Crystal, Space group, System, measured, Theory, Remark, Highest phonon wavenumber at q = 0 (without LO–TO splitting) [cm-1]
ordered SrZr0.5Ti0.5N2, "P4mm, #99", -, -, PBEsol, without LO-TO splitting, 795
Ba2PdAgC, "P4/mmm, #123", -, -, PBEsol, without LO-TO splitting, 722
Cd5Hg2S6Se, "Imm2, #44", uniaxially strained by +1% along [100], -, HSE06, without LO-TO splitting, 287
scheelite-type LuVO4, "I41/a, #88", "(110) biaxial strain, ε = -2.4%", unstrained LuVO4 (I41/a): highest zone-centre phonon 830 cm⁻¹ (Raman), PBEsol, without LO-TO splitting, 852